DFT results

compound, space group, system, functional, remark, result, measured
V3Ta2C4, C2/m, (31-2) face, r2SCAN meta-GGA, -, work function 3.95 eV, -
InBa2O3F, P4/nmm, -, HSE06 hybrid DFT, -, calculated least direct gap 4.44 eV; calculated band gap with spin-orbit coupling 3.62 eV, "band gap 4.28 eV (powder, diffuse reflectance)"
CdGdCsS3, Cmcm, -, r2SCAN meta-GGA, -, volume 29.5 Å³/atom, -
Pt24FeCa7O48, Cmmm, -, r2SCAN meta-GGA, the magnetic order is undecided, largest atomic moment 3.48 μB; magnetisation 0.05 T; lead of parallel spins over the best other order 0.0 meV per magnetic atom, -
Sc3GeN2, P63/mmc, -, r2SCAN meta-GGA, -, volume 14.0 Å³/atom, -
NdSbO4, C2/c, -, HSE06 hybrid DFT, 4f levels left out, calculated band gap 4.14 eV, -
6-MnP4, P-1, -, r2SCAN meta-GGA, -, bulk modulus 144 GPa, -
InCuSiS4, I-4, sulfur monovacancy (V_S), "the study of a defect (r²SCAN, against HSE06's band edges)", -, "defect's formation energy in mid-gap, under the growth that favours it 1.24 eV", -
K2P, R-3m, -, r2SCAN meta-GGA, -, formation energy -0.40 eV/atom, -
Cs2GeO2Se, P-1, (101) surface, r²SCAN+rVV10, about 1.7 eV less on a face of like energy, semilocal electron affinity 1.77 eV; semilocal ionisation energy 4.90 eV, -
TaTi4C4, C2/m, (31-2) face, r2SCAN meta-GGA, -, adsorption energy of whole NH3 in r2SCAN -1.02 eV, -
AlGdO3 perovskite, Pnma, (121) face, r2SCAN meta-GGA, "on (121), next to Al and O", barrier to splitting adsorbed H2 in r2SCAN 0.58 eV; barrier to splitting gaseous H2 in r2SCAN 0.481 eV; transition-state energy for splitting H2 in r2SCAN 0.48 eV, -
Mn3FeCo4, P4/mmm, (001) surface, RPBE, "on the Mn side of (001), next to Co and Mn", barrier to splitting adsorbed N2 in RPBE 0.87 eV; barrier to splitting gaseous N2 in RPBE 0.67 eV; energy of N2's fragments side by side in RPBE -2.14 eV; transition-state energy for splitting N2 in RPBE 0.673 eV, -
Au2Nb, P6/mmm, (10-11) face, the study of adsorption in BEEF-vdW (on RPBE's structures), -, spread of the adsorption energy of CO over BEEF-vdW's ensemble 0.13 eV, -
Ga16Co7Hf6, Fm-3m, -, r2SCAN meta-GGA, -, largest atomic moment 0.70 μB; magnetisation 0.12 T; size of the spin polarisation at Fermi level 49 %, -
Tl9SbTe6, I4, (130) face, r²SCAN+rVV10, perhaps lowered by a distortion, surface energy 0.35 J/m2, -
Ho2GeSi, Amm2, neutral silicon monovacancy (V_Si), r2SCAN meta-GGA, 4f moments left out, change of the net moment by a vacancy 0.00 μB, -
Y3Ge7, Cmmm, (010) surface, r2SCAN meta-GGA, "on the Y side of (010), next to Ge and Y", barrier to splitting adsorbed N2 in r2SCAN 1.67 eV; barrier to splitting gaseous N2 in r2SCAN 1.02 eV; energy of N2's fragments side by side in r2SCAN -0.68 eV; transition-state energy for splitting N2 in r2SCAN 1.019 eV, -
AlZn2O2N, Imm2, -, HSE06 hybrid DFT, -, calculated least direct gap 1.96 eV; density 4.97 g/cm³; energy above competing phases 111 meV/atom, -
VTaO4, I41md, (100) face, r2SCAN meta-GGA, -, surface energy 0.94 J/m2, -
Cu4Zr3Ge4, Immm, -, GGA-PBEsol, -, density 8.03 g/cm³; energy above competing phases 19 meV/atom; states at Fermi level 0.46 per eV per atom, -
Fe2Mo3O12, Pbcn, -, r²SCAN+U, -, formation energy -1.85 eV/atom, Fe2Mo3O12 (P21/c): formation enthalpy -2937 kJ/mol
CdMg3Te4, P-43m, -, DD-r²SCANH with spin-orbit coupling, -, excess of the least direct gap over the band gap by DD-r2SCANH 0.00 eV, -
Sn2ZnCdCu4S8, P-42m, -, HSE06 hybrid DFT, -, magnetic moment 0.00 μB/atom, -
Ag2GeS3, Cmc21, "gap: HSE06, wavelength: 589, thickness: 500", r²SCAN with independent particles and HSE06's gap, -, spread of the onset of absorption between polarisations 0.19 eV; absorption coefficient at 589 nm 4.86 per μm; limiting solar efficiency of a film 500 nm thick 22.9 %; electronic permittivity by independent particles 6.71, -
V4MnNiO12, C2, -, r²SCAN+U, -, largest atomic moment 4.08 μB; magnetisation 0.33 T; lead of parallel spins over the best other order 1 meV per magnetic atom, -
AlScN2, Pna21, -, r2SCAN meta-GGA, -, density 3.42 g/cm³; energy above competing phases 177 meV/atom; cohesive energy 6.03 eV/atom, -
Ag2GeSeS2, Imm2, -, r²SCAN+rVV10, -, formation energy -0.25 eV/atom, -
FeSi8As7S8, P1, (01-1) face, r²SCAN+rVV10, may be polar, surface energy 0.29 J/m2, -
In11VMo12O48, Cmmm, -, HSE06 hybrid DFT, the magnetic order is undecided, largest atomic moment 1.56 μB; magnetisation 0.19 T, -
ScS2, C2/m, -, HSE06 hybrid DFT, -, calculated least direct gap 2.66 eV, -
chalcopyrite ZnSiSb2, -, -, r²SCAN+rVV10, -, bulk modulus 60 GPa, -